DFT results

When the Ni-Cu-Sn compound NiCuSn₃ [P3m1] is calculated with PET-OMat-S (machine-learned potential), the energy of formation is 0.01 eV/atom.

When TiCo2Al [P4/mmm] is calculated with DFT-PBEsol, the volume is 12.0 Å³/atom.

When HfO₆Si₂ [C222] (+3.6% shear, axes [100] and [001]) is calculated with DFT-PBE, the energy relative to the unstrained cell is 1.199 meV/atom and the shear stress is 0.673 GPa.

We ran DFT-PBEsol on Al₅As₂P₃ [R3m] (+4.5% biaxial (0001) strain at constant perpendicular cell length) and found that its mean distance to the nearest neighbour is 2.436 Å, its shortest distance from P to its first shell of neighbours is 2.402 Å and its longest distance from P to its first shell of neighbours is 2.479 Å.

We ran DFT-PBEsol on WC-type vanadium mononitride and found that its mean Fermi velocity is 2.528 10⁵ m/s.

When the magnesium beryllium selenide MgBeSe₂ [R-3m] is calculated with DFT-PBEsol, the shear modulus (Hill average) is 40.70 GPa, the Young's modulus (Hill average) is 104.1 GPa, the elastic constant C11 is 129.6 GPa, the elastic constant C12 is 62.66 GPa and the elastic constant C13 is 38.77 GPa.

We ran DFT-r2SCAN on the gallium aluminum antimonide Ga₂Al₃Sb₅ [Imm2] (ε_biax = -0.75% in the (100) plane) and found that its calculated smallest direct gap is 1.236 eV.

We ran PET-OMat-S (machine-learned potential) on the Cu-Ni-In compound Cu₂NiIn [F-43m] (at a pressure of 10 GPa) and found that its volume is 12.9 Å³/atom.

We ran PBE+D3(BJ) on ice VIII (water) (ε_biax = +1% in the (001) plane) (remark: without LO-TO splitting) and found that its top optical phonon is 3452 cm-1. Measurements on unstrained H2O (I41/amd) find a highest zone-centre phonon of 3477 cm⁻¹ (powder, 100 K, Raman scattering).

When Ge₂O₆TiZr [Pmm2] is calculated with DFT-r2SCAN, the mean electron mass is 0.44 m_e.

We ran DFT-PBE on L12 Pt₃Sn (at a pressure of 2.5 GPa) and found that its density of states within about 0.2 eV of the Fermi level is 0.295 states/eV per atom and its mean Fermi velocity is 3.145 10⁵ m/s.

When AsIn₂P [P-4m2] (+2.4% shear, axes [110] and [001]) is calculated with DFT-PBEsol, the energy relative to the unstrained cell is 1.813 meV/atom and the shear stress is 0.935 GPa.

We ran MACE-MPA-0 (machine-learned potential) on yttrium(III) oxide [Pbcn] and found that its volume is 14.5 Å³/atom. As measured, Y2O3 (Ia-3) has a volume of 14.90 Å³/atom (295 K, diffraction).

We ran DFT-PBEsol on the titanium iron oxide TiFeO₄ [C222] (ε_[110] = -0.75%, uniaxial) and found that its density of states within about 0.4 eV of the Fermi level is 0.406 states/eV per atom, its largest spin moment on one atom is 2.069 μB, its energy relative to the unstrained cell is 0.299 meV/atom and its uniaxial stress, positive in tension is -1.054 GPa.

When C₅GeSi₄ [I-4m2] is calculated with DFT-r2SCAN, the hole mass (harmonic mean over directions) is 0.450 m_e.

When the zirconium titanium nickel silicide Zr₂TiNiSi₄ [Pm] (ε_[010] = -1%, uniaxial) is calculated with DFT-PBE, the density of states within about 0.2 eV of the Fermi level is 0.507 states/eV per atom, the energy relative to the unstrained cell is 0.785 meV/atom and the uniaxial stress, positive in tension is -1.582 GPa.

When Al₂AsSb [Pmm2] is calculated with LDA+SOC, the volume is 19.9 Å³/atom.

When the Mg-Tl-Ga compound Mg₁₀TlGa [C2] (ε_biax = -3% in the (001) plane) is calculated with PBE+D3, the density of states within about 0.4 eV of the Fermi level is 0.391 states/eV per atom.

We ran SevenNet-0 (machine-learned potential) on Al₂BGaSb₄ [P3m1] and found that its energy of formation is 0.09 eV/atom.

We ran SevenNet-0 (machine-learned potential) on the lead germanide PbGe₇ [P3m1] and found that its lowest optical phonon at the zone centre (negative if imaginary) is 22.95 cm⁻¹.

We ran DFT (LDA) on the calcium iron iodide Ca₂FeI₆ [Fm-3m] and found that its density is 5.387 g/cm³, its mean distance to the nearest neighbour is 2.775 Å, its lattice constant a is 10.34 Å and its mean distance from the Ca site to its 12 nearest neighbours is 3.657 Å.

We ran DFT-PBEsol on Ge2CN4 [Aea2] and found that its density is 3.415 g/cm³, its mean distance to the nearest neighbour is 1.568 Å, its lattice constant a is 5.674 Å and its lattice constant c is 5.108 Å.

We ran DFT-PBE on cubic boron phosphide and found that its volume is 11.7 Å³/atom. As measured, it has a volume of 11.68 Å³/atom (diffraction).

When Cs2Sn2Cl3Br3 [P-4m2] (+3.6% uniaxial strain along [100]) is calculated with DFT (LDA), the calculated band gap is 0.45 eV. In the lab, unstrained CsSnCl1.5Br1.5 (alloy, Pm-3m) shows a band gap of 2.26 eV (diffuse reflectance).